{"formula": "La3ScIn2", "sg": "P-3m1", "xc": "PET-MAD-S 1.6 (machine-learned potential)", "volume per atom [A^3/atom]": 30.0}
{"formula": "Au", "sg": "Im-3m", "xc": "PBE", "volume per atom [A^3/atom]": 18.0, "lab value": "Au (Fm-3m): volume 16.88 Å³/atom (293 K, diffraction)"}
{"formula": "monoclinic Ge2Ir3PtSi2", "sg": "#6", "xc": "MACE-MPA-0 (machine-learned potential)", "volume per atom [A^3/atom]": 15.4}
{"formula": "GeSi2N4", "sg": "Imma", "xc": "PET-OMAD-S (machine-learned potential)", "volume per atom [A^3/atom]": 8.8}
{"formula": "LiAlO2", "sg": "Pna21", "xc": "SevenNet-l3i5 (machine-learned potential)", "volume per atom [A^3/atom]": 10.5, "lab value": "LiAlO2 (P41212): volume 10.52 Å³/atom (diffraction)"}
{"formula": "TiNbRu2", "sg": "P4/mmm", "xc": "PET-OMat-S (machine-learned potential)", "volume per atom [A^3/atom]": 15.3}
{"formula": "orthorhombic Ca2SnO4 (dicalcium stannate)", "sg": "#55", "xc": "MACE-MPA-0 (machine-learned potential)", "volume per atom [A^3/atom]": 13.5, "lab value": "volume 13.02 Å³/atom (diffraction)"}
{"formula": "FeB-type zirconium monosilicide", "xc": "r2SCAN", "volume per atom [A^3/atom]": 17.7, "lab value": "volume 17.41 Å³/atom (diffraction)"}
{"formula": "rhombohedral AgScS2 (silver scandium sulfide)", "sg": "#160", "xc": "MACE-MPA-0 (machine-learned potential)", "volume per atom [A^3/atom]": 21.4}
{"formula": "half-Heusler AsCoTi", "xc": "PBEsol", "volume per atom [A^3/atom]": 14.2}
{"formula": "tetragonal LuNaSSe", "sg": "#109", "xc": "PBE", "volume per atom [A^3/atom]": 23.1}
{"formula": "face-centered cubic palladium", "xc": "PBEsol", "volume per atom [A^3/atom]": 14.5, "lab value": "volume 14.75 Å³/atom (diffraction)"}
{"formula": "rhombohedral nickel subsulphide", "xc": "PET-OMat-S (machine-learned potential)", "volume per atom [A^3/atom]": 13.4, "lab value": "volume 13.60 Å³/atom (diffraction)"}
{"formula": "rock-salt niobium(IV) carbide", "xc": "PET-MAD-S 1.6 (machine-learned potential)", "volume per atom [A^3/atom]": 11.4, "lab value": "volume 11.16 Å³/atom (diffraction)"}
{"formula": "wurtzite indium mononitride", "xc": "MACE-MPA-0+D3(BJ) (machine-learned potential)", "volume per atom [A^3/atom]": 15.8, "lab value": "volume 15.39 Å³/atom (diffraction)"}
{"formula": "CrCo2", "sg": "I4/mmm", "xc": "MEAM (force field)", "volume per atom [A^3/atom]": 11.2}
{"formula": "CuGaS2", "sg": "Pmn21", "xc": "PET-MAD-S 1.6 (machine-learned potential)", "volume per atom [A^3/atom]": 18.8, "lab value": "CuGaS2 (I-42d): volume 18.75 Å³/atom (diffraction)"}
{"formula": "sulvanite-type Cu3TaS4", "sg": "P-43m", "xc": "r2SCAN", "volume per atom [A^3/atom]": 20.7}
{"formula": "tetragonal CoCu2Mn4NiSb4", "sg": "#121", "xc": "MACE-MPA-0 (machine-learned potential)", "volume per atom [A^3/atom]": 17.9}
{"formula": "rhombohedral BiNbC2 (bismuth niobium carbide)", "sg": "#160", "xc": "PBE+D3(BJ)", "volume per atom [A^3/atom]": 18.2}
{"formula": "LuF3", "sg": "P-3c1", "xc": "PBE", "volume per atom [A^3/atom]": 11.4}
{"formula": "orthorhombic NbWSi4 (niobium tungsten silicide)", "sg": "#65", "xc": "r2SCAN", "volume per atom [A^3/atom]": 14.0}
{"formula": "orthorhombic Ag2As3Li2SbSn2", "sg": "#42", "xc": "PBE+D3", "volume per atom [A^3/atom]": 24.1}
{"formula": "orthorhombic Cs2PdPt2Se4 (cesium palladium platinum selenide)", "sg": "#69", "xc": "LDA", "volume per atom [A^3/atom]": 27.1}